formula; symmetry; case; measured; method; calculated energy band gap [eV]
tantalum tetrafluoride; I4/mmm, no. 139; -3% biaxial strain in the (001) plane; -; HSE06+D3(BJ); 0.00
CdI2-type tin diselenide; -; -; band gap 1.0 eV (1T layered hexagonal (trigonal), optical absorption); HSE06; 0.83
NaMnSb; P4/nmm, no. 129; -1% uniaxial strain along [100]; -; PBEsol; 0.46
Cs2PbCl2At2; I4/mmm; -2% uniaxial strain along [110]; -; r2SCAN; 2.62
CsRbSbF₅; Amm2, no. 38; +1.6% biaxial strain in the (100) plane; -; HSE06; 6.07
BaHfAs2O8; C2/m; on the lattice of BaHfP2O8; -; DD-r2SCANH; 8.00
MoIr3Al2; P4/mmm; -; -; optPBE-vdW; 0.00
CuO₂F₆; P1̄, no. 2; at 1 GPa; -; HSE06+D3(BJ); 2.53